PBE predicts that Li2 O6 Ta1 V1 [R3] (lattice fixed to that of Li2NbTaO6) has a calculated smallest direct gap of 2.804 eV. PBEsol predicts that zinc-blende cadmium selenide [F-43m] has a shear modulus (Hill average) of 15.72 GPa, a Young's modulus (Hill average) of 42.90 GPa, an elastic constant C11 of 64.70 GPa, an elastic constant C12 of 46.80 GPa and an elastic constant C44 of 22.92 GPa. When CdSe (F-43m) is measured, the Young's modulus is 53 GPa (film, on GaSb (211)B substrate, nanoindentation). When CdSe (P63mc) is measured, the shear modulus is 15 GPa (polycrystal, 298 K). LDA gives ordered K0.5Li0.5Ta0.5Nb0.5O3 [R3] (remark: doubtful) an electron effective mass of 2.71 electron masses. rev-vdW-DF2 predicts that Pt1 Se4 Sn1 [P2/m] has a density of states within about 0.2 eV of the Fermi level of 0.095 states/eV per atom. r2SCAN predicts that Y2MnFeO6 [P-6m2] (at 8 GPa) (remark: not the ground state) has a magnetic moment of 0.88 μB per atom. MACE-MPA-0 (machine-learned potential) gives Mn1 Ni2 Pd1 [R3m] (remark: not the ground state; without LO-TO splitting) a highest zone-center phonon of 230 cm⁻¹. PBE predicts that Ca1 Fe1 Ga1 [P-3m1] has a volume of 20.8 Å³ per atom. PET-OMAD-S (machine-learned potential) gives ordered Sn0.8Ge0.2S0.6Te0.4 [R3m] (+1% equibiaxial strain in (0001), other strain components zero) an energy relative to the unstrained cell of 1.720 meV/atom and a mean in-plane stress, positive in tension of 1.074 GPa. LDA gives Ge1 N4 Si2 [R3m] ((11-20) plane strained biaxially by +3.6%) a strain normal to the (11-20) plane of -1.097 %. PBEsol gives rock-salt VN [Fm-3m] a volume of 8.4 Å³ per atom. Measurements on VN (Fm-3m) find a volume of 8.82 Å³/atom (293 K, diffraction). PBEsol predicts that B4 Co3 Ni5 [Amm2] has a density of states within about 0.4 eV of the Fermi level of 0.916 states/eV per atom, a spin polarisation near the Fermi level of -20.37 % and a largest spin moment on one atom of 0.545 μB. WC predicts that NbSiGeC [R3m] has a volume of 16.8 Å³ per atom.